CaLaPt2Zn2 (space group P-3m1) by r²SCAN → shear modulus (Hill average) 14.86 GPa, Young's modulus (Hill average) 41.76 GPa, elastic constant C11 129.8 GPa, elastic constant C12 113.8 GPa, elastic constant C13 52.95 GPa, elastic constant C33 63.65 GPa
Zn₂Hg₂SeS₃ (space group P1) by r²SCAN (remark: without LO-TO splitting) → top optical phonon 328 cm⁻¹
LuOBr (space group P4/nmm), on the lattice of LaOBr by optB88-vdW → calculated smallest direct gap 3.208 eV
RuCo3Al4 (space group P4/mmm) by r²SCAN → density 6.777 g/cm³, mean distance to the nearest neighbour 2.474 Å, lattice constant a 2.872 Å, lattice constant c 11.46 Å, mean distance from the Ru site to its 14 nearest neighbours 2.687 Å
Rb2SeCl4IBr (space group I4mm), +1.5% shear strain between [100] and [001] by r2SCAN+D3(BJ)-ATM → mean electronic relative permittivity 3.832, long-wavelength refractive index (mean over directions) 1.958
Cr2AlB (space group P63/mmc), +1.6% uniaxial strain along [11-20], other dimensions held by SevenNet-0 (machine-learned potential) → energy relative to the unstrained cell 2.690 meV/atom, uniaxial stress, positive in tension 4.782 GPa
LaZrGe (space group P4/nmm) by GGA-PBEsol → lowest optical phonon at the zone centre (negative if imaginary) 66.17 cm⁻¹
Ni5SnSb (space group P4/mmm) by r²SCAN → volume 13.9 Å³ per atom
H₂AlCl₅ (space group P1) by SG4 (remark: doubtful) → hole mass (harmonic mean over directions) 6.216 m_e
Li2AgPSeS3 (space group Cm) by SevenNet-0 (machine-learned potential) → transverse speed of sound in a polycrystal 1.742 km/s, elastic Debye temperature 209.8 K
In (space group I4/mmm) by HSE → density of states within about 0.2 eV of the Fermi level 0.411 states/eV per atom, mean Fermi velocity 16.54 10⁵ m/s
Ga₃Al₃As₄Sb₂ (space group Cm) by r²SCAN → mean distance from Ga to its 4 nearest neighbours 2.520 Å
HfTiO (space group P3m1) by MACE-MPA-0 (machine-learned potential) → energy of formation -1.81 eV per atom
Sn2Si3C4Ge (space group P3m1) by r²SCAN → density of states within about 0.2 eV of the Fermi level 0.089 states/eV per atom
Ba₂La₂O₂S₃ (space group C2/m) by TM → volume 25.4 Å³ per atom
ordered Ga₀.₄Al₀.₆P (space group C2) by DD-RSH-CAM → calculated band gap 2.31 eV
La2InSn3Al4 (space group Amm2), on the lattice of La2InGa3Al4 by r²SCAN (remark: without LO-TO splitting) → top optical phonon 369 cm⁻¹
BeZnTeS (space group Pm) by WC (remark: doubtful: it includes the strain energy of another functional's geometry) → energy of mixing from BeZnTe2 and BeZnS2 in the Pmn21 structure 78.93 meV/atom
CdZn₂S₃ (space group I-4m2), +2.25% biaxial strain in the (001) plane by SCAN → hole mass (harmonic mean over directions) 0.396 m_e
BaLaTi₂O₆ (space group P4/mmm) by r²SCAN → density of states within about 0.2 eV of the Fermi level 0.273 states/eV per atom
Hf₄RhIn (space group P4/mmm) by DFT-LDA → density of states within about 0.2 eV of the Fermi level 0.681 states/eV per atom
SrSbAs (space group Cmcm) by PET-OMat-S (machine-learned potential) → energy of formation -0.73 eV per atom
AgCuZnSiTeSe₃ (space group P1) by DFT-LDA → mean electron mass 0.08 electron masses
α-W, +1% uniaxial strain along [111], other dimensions held by TM → density of states within about 0.2 eV of the Fermi level 0.425 states/eV per atom, mean Fermi velocity 8.027 10⁵ m/s, Drude plasma energy (mean over directions) 7.260 eV, Drude plasma energy (in the basal plane) 7.282 eV, Drude plasma energy (along c) 7.217 eV, resistivity times mean free path, ρλ (mean over directions) 9.069 10⁻¹⁶ Ω m² [experiment: W (Im-3m): product of resistivity and mean free path = 10.1 10⁻¹⁶ Ω m² (film, by Fuchs' model, Fuchs-Sondheimer fit of resistivity against thickness); unstrained W (Im-3m): plasma energy = 6.41 eV (Drude fit by eye to infrared optical constants), plasma energy = 6.2 eV (295 K, Drude fit)]